Computed values

Calculations on SrIr₂Ge₂ (I4/mmm) with DFT (PBEsol) yield an electronic density of states near the Fermi level (within about 0.2 eV) of 0.275 states/eV per atom, a direction-averaged Drude plasma frequency of 4.008 eV, a basal-plane Drude plasma energy ħω_p of 3.414 eV, a Drude ħω_p (c-axis component) of 4.988 eV, a ⟨ρλ⟩ (orientational average) of 20.94 10⁻¹⁶ Ω m² and an in-plane ρλ product of 26.39 10⁻¹⁶ Ω m².

With PET-OMat-S (machine-learned potential), we obtain for SrCaSi (F-43m) a bulk modulus B of 32 GPa.

With DFT-LDA, we obtain for osmium disilicide (OsSi₂) (P4/mmm) a second-order elastic constant C33 of 468.7 GPa, a second-order elastic constant C44 of 66.29 GPa, a Poisson's ratio (Hill) of 0.290, a v_L (polycrystal) of 6.051 km s⁻¹, a transverse sound velocity v_t of the polycrystalline aggregate of 3.290 km s⁻¹ and a Debye temperature Θ_D from the average sound velocity of 448.5 K.

With DFT-LDA, we obtain for Pt₂AuZn₃ (P4/mmm) a volume of 14 Å3/atom.

Calculations on ScPdNi₄ (F-43m) with AM05 yield a volume of 12 Å3/atom.

Calculations on YSc₂In₂N₅ (R-3m) (biaxially strained by -0.75% in the (0001) plane) with DFT (PBEsol) yield a volume of 12 Å3/atom.

With HISS+SOC, we obtain for D022 tantalum trialuminide (I4/mmm) (biaxially strained by +2% in the (001) plane) (remark: without LO-TO splitting) a top zone-centre optical mode of 345 1/cm.

Calculations on HfFePt₂ (P4/mmm) with HISS yield an electronic density of states near the Fermi level (within about 0.4 eV) of 0.315 states/eV per atom, a DOS spin polarization near E_F of 8.76 % and a highest spin magnetic moment among all atomic sites of 3.288 μB.

With HSE06 hybrid DFT, we obtain for Ge₅Si (I-4m2) a computed VBM–CBM gap of 1.0 eV.

With PET-MAD-S 1.6 (machine-learned potential), we obtain for CdZn₃Se₂Te₂ (P3m1) a wavenumber of the lowest-lying optical phonon at the Brillouin zone centre (negative if imaginary) of 29.08 1/cm, a lattice thermal conductivity (κ_xx + κ_yy + κ_zz)/3 at 300 K of 5.038 W/mK, a lattice contribution to the thermal conductivity normal to the c axis at 300 K of 5.857 W/mK, a κ_L along the c axis at 300 K of 3.401 W/mK and a directionally averaged lattice thermal conductivity at 300 K without isotope scattering of 5.196 W/mK.

Calculations on Fe₃CoMn₂ (P4/mmm) with DFT (PBEsol) (remark: doubtful: the average over energy may be far from the value at the Fermi level itself, and can even change the other way) yield an electronic density of states near the Fermi level (within about 0.2 eV) of 1.207 states/eV per atom.

Calculations on tritin tetraoxide (Sn₃O₄) (P2₁/c) (+3.6% biaxial strain in (100), no Poisson relaxation) with r2SCAN+rVV10 yield a mean nearest-neighbour distance of 2.079 angstrom, a minimum distance from O to its nearest neighbors of 2.055 angstrom and a largest O–ligand distance in the first coordination shell of 2.136 angstrom.

Calculations on Ge₂Bi₂S₅ (P-3m1) with HSE06 hybrid DFT yield a computed VBM–CBM gap of 1.0 eV.

Calculations on Rh₃CoGa₂ (P-3m1) with vdW-DF2 (remark: doubtful: it includes the strain energy of another functional's geometry) yield a formation energy per atom of -0.2 eV per atom.

With DFT-LDA, we obtain for C15 NbCr₂ (Fd-3m) (biaxially strained by +0.5% in the (001) plane) an electronic density of states near the Fermi level (within about 0.2 eV) of 1.205 states/eV per atom.

With r2SCAN meta-GGA, we obtain for TaNb₂Au₆Pb₃ (Cmmm) (remark: without LO-TO splitting) a top zone-centre optical mode of 191 1/cm.

Calculations on Hf4IrAu (P4/mmm) (+1% uniaxial strain along [001]) with DFT-LDA yield a computed VBM–CBM gap of 0.0 eV.

With DFT (PBEsol), we obtain for Ra2LaSbO6 (R-3) (-1.5% uniaxial strain along [11-20]) a total energy per atom referenced to zero strain of 1.623 meV atom⁻¹ and a uniaxial tensile stress (negative in compression) of -2.058 GPa.

Calculations on germanium monotelluride (GeTe) (P6₃/mmc) with MS0 yield a volume of 26 Å3/atom. Measurements on GeTe (Fm-3m) find a volume of 26.81 Å³/atom (diffraction).

With r2SCAN meta-GGA, we obtain for ZnHfBi (P4/nmm) a volume of 22 Å3/atom.

Calculations on Nb₂CuC MAX phase with SevenNet-l3i5 (machine-learned potential) yield a bulk modulus B of 185 GPa.

Calculations on HfRh₂Zn (Fm-3m) (constrained to the HfAu₂Zn lattice) with DFT (PBEsol) yield an electronic density of states near the Fermi level (within about 0.2 eV) of 0.333 states/eV per atom, a ⟨v_F⟩ of 3.805 10⁵ m/s, a direction-averaged Drude plasma frequency of 2.906 eV and a ⟨ρλ⟩ (orientational average) of 28.33 10⁻¹⁶ Ω m².

Calculations on W2CrSi2C5 (P3m1) (on the lattice of W2HfSi2C5) with SevenNet-l3i5 (machine-learned potential) yield a wavenumber of the lowest-lying optical phonon at the Brillouin zone centre (negative if imaginary) of 47.33 1/cm.

Calculations on Ti₈Al₂BiSb (P-1) with HISS yield a volume of 17 Å3/atom.

Calculations on Ti₃CuAl₂ (P3m1) with DFT (PBEsol) yield a density of 4.624 g/cc, a mean nearest-neighbour distance of 2.722 angstrom, a cell parameter a of 2.871 angstrom, a unit-cell parameter c of 13.13 angstrom and a ⟨d_NN⟩ (Ti site, 12-fold coordination) of 2.807 angstrom.

With DFT-LDA, we obtain for vanadium(IV) telluride (VTe₂) (P-3m1) (remark: doubtful; without LO-TO splitting) a top zone-centre optical mode of 298 1/cm.

Calculations on BeCdHgS3 (Cm) with DFT (PBEsol) yield a transverse sound velocity v_t of the polycrystalline aggregate of 2.142 km s⁻¹ and a Debye temperature Θ_D from the average sound velocity of 260.5 K.

Calculations on HfPt₃Zr₄N₂ (Fmmm) with DFT (PBEsol) yield an electronic density of states near the Fermi level (within about 0.2 eV) of 0.828 states/eV per atom.

With HSE06 hybrid DFT, we obtain for AlGa₃TiO₈ (Cm) (under an applied pressure of 5 GPa) a computed VBM–CBM gap of 4.4 eV.

Calculations on Rb₃K₃OTe₂ (Fmm2) with MS0 yield a formation energy per atom of -1.1 eV per atom.

Calculations on ScZnAg₂ (P4mm) (constrained to the ScAuAg₂ lattice) with r2SCAN meta-GGA yield a mean nearest-neighbour distance of 2.846 angstrom and a ⟨d_NN⟩ (Zn site, 14-fold coordination) of 3.062 angstrom.

With HISS, we obtain for ordered HgS₀.₂Se₀.₈ (R3m) a computed VBM–CBM gap of 0.2 eV.